Simulation summary

Experiment gives Co (Fm-3m) a volume of 11.13 Å³/atom (diffraction).
Q: What does rSCAN give for Co in Fm-3m?
A: The mean atomic volume is 10.8 Å³ per atom.